Computed values

As measured, VN (Fm-3m) has a volume of 8.82 Å³/atom (293 K, diffraction).
Task: estimate the AM05 result for rocksalt vanadium nitride.
Answer: volume 9 Å³/atom